[DFT (r2SCAN)] CaYSc₂SiAs (space group P4/nmm, No. 129) (remark: the magnetic order is undecided): magnetization M = 0.27 μB/atom
[HSEsol] CaHf2SiO7 (space group Cmcm): calculated E_gap = 5.91 eV
[r2SCAN+U] MnO2 (space group Pbcn), (110) surface, on: anion: ΔE_H* (anion site) = -1.77 eV
[DFT (r2SCAN)] Pd₃Ag₃Zn₂Al₄ (space group P-3m1, No. 164), (11-20) face: work function Φ = 4.75 eV
[DFT (r2SCAN)] Nd₇ThRu₈O₂₄ (space group Pmm2, No. 25) (remark: 4f moments left out; the magnetic order is undecided): magnetization M = 0.07 μB/atom
[r2SCAN+rVV10] orthorhombic magnesium silicon nitride (space group Pna2₁, No. 33): bulk elastic modulus = 188 GPa [measured: bulk modulus = 184 GPa (powder)]
[r2SCAN+U] LiGeVO₄ (space group Imma, No. 74), element: O, face: (0 0 1): surface oxygen vacancy formation energy = 3.27 eV
[DFT (r2SCAN)] beta-Nb2N (space group P-31m), dilute Tc solute: ΔH_sol(Tc on Nb site) = 1.11 eV, solution energy of Tc on the Nb site at saturation = 1.48 eV, volume change per Tc atom substituting for Nb = -2.8 Å^3, binding energy E_bind of the Tc–vacancy pair (Tc on the Nb sublattice) = 0.78 eV